First-principles data

[DFT-PBEsol] RuNi2Ge in Fm-3m, cubic: crystallographic density Dx = 10.05 g cm⁻³, average nearest-neighbor distance = 2.499 Å, lattice parameter a = 5.772 Å, Ge-site bond length averaged over the 8 nearest neighbours = 2.499 Å
[PET-OMAD-S (machine-learned potential)] ordered Ge0.875Si0.125 in C2/m, monoclinic: volume per atom = 22.4 A^3/atom
[SevenNet-l3i5 (machine-learned potential)] CuZnS2 in P-4m2, tetragonal, +2% biaxial strain in the (110) plane: E(ε) − E(0) = 2.364 meV per atom, mean in-plane stress (negative in compression) = 1.005 GPa
[DFT-PBEsol] TaWS2Se2, nanosheet, +0.5% biaxial strain in its plane (remark: doubtful): workfunction = 5.76 eV
[rev-vdW-DF2] 1T-hafnium disulphide: C33 = 40.13 GPa, C44 = 11.38 GPa, ν_VRH = 0.213
[DFT-PBE] AgCrZrS4 in P2/m, monoclinic: mean first-shell distance ⟨R⟩ for the S site = 2.583 Å
[HSE06@PBE] ordered Cd0.125Hg0.125Zn0.75S in P3m1, trigonal: calculated band-gap energy = 1.84 eV
[DFT-PBEsol] scandium orthoaluminate in R3c, rhombohedral: θD^el = 779.9 K
[DFT-PBEsol] InGaAl2O6 in Cm: lattice parameter a = 12.34 Å, lattice parameter b = 3.074 Å, cell parameter along the c axis = 5.858 Å, crystallographic density Dx = 5.129 g cm⁻³, average nearest-neighbor distance = 1.851 Å, lattice parameter β (conventional cell) = 103.0 degrees
[HSE06+D3(BJ)] ordered In0.5Ga0.5N in P3m1, trigonal: calculated Eg^dir = 1.442 eV [experiment: In0.5Ga0.5N (alloy, wurtzite, P63mc): band gap = 1.75 eV (film, 295 K, optical absorption)]
[PBE0@PBE] InGa4AlN6 in P3m1, trigonal, -2% uniaxial strain along [0001]: calculated band-gap energy = 3.06 eV
[PBE0@PBE] Li2BeSiO4 in C2221, -0.5% biaxial strain in the (001) plane: calculated band-gap energy = 8.40 eV
[DFT (LDA)] ordered InTe0.5Se0.25S0.25, nanosheet (remark: doubtful): E_vac − E_CBM = 4.66 eV
[DFT-PBE] WC-type niobium mononitride in P-6m2, hexagonal, +1% uniaxial strain along [0001]: calculated band-gap energy = 0.00 eV [experiment: unstrained NbN (phase not stated): band gap = 0 eV (a metal, no gap)]
[PBE+U] YMn4Co3O12 in Im-3, cubic: calculated Eg sampled on the k-grid (possibly larger than the full-zone gap, set to 0 when less than 0.1 eV) = 0.00 eV
[HSEsol] ordered Na0.8Li0.2Br in I4/mmm, tetragonal, +0.5% uniaxial strain along [001]: calculated Eg^dir = 5.117 eV
[PBEsol0] magnesium metagermanate ilmenite: calculated band-gap energy = 6.49 eV [experiment: MgGeO3 (Pbca): optical gap = 5.68 eV (polycrystal, 295 K, diffuse reflectance)]
[DFT (r2SCAN)] In2GaAl2P5 in R3m, +2.4% uniaxial strain along [1-100]: static dielectric constant ε0 = 11.3
[DFT-PBEsol] ordered HgSe0.25S0.75 in P-43m, cubic: crystallographic density Dx = 7.717 g cm⁻³, average nearest-neighbor distance = 2.565 Å, lattice parameter a = 5.947 Å, Hg-site bond length averaged over the 4 nearest neighbours = 2.576 Å
[PET-OMat-S (machine-learned potential)] Fe3Co5 in Pmm2, orthorhombic: bulk elastic modulus = 278 GPa
[PET-OMat-S (machine-learned potential)] ordered InP0.4As0.6 in Imm2, orthorhombic, +1.5% biaxial strain in the (010) plane: E(ε) − E(0) = 4.199 meV per atom, mean in-plane stress (negative in compression) = 1.545 GPa
[DFT (r2SCAN)] SmAgGa3 in I-4m2: calculated band-gap energy = 0.00 eV
[PET-OMat-S (machine-learned potential)] CoNi3Ge2Si2 in Pm, monoclinic: bulk elastic modulus = 157 GPa
[DFT (r2SCAN)] bismuth trisulfide, nanosheet, on the lattice of Bi2Se3: average nearest-neighbor distance = 2.808 Å, thickness between the outermost atoms = 6.367 Å, mean first-shell distance ⟨R⟩ for the S site = 2.886 Å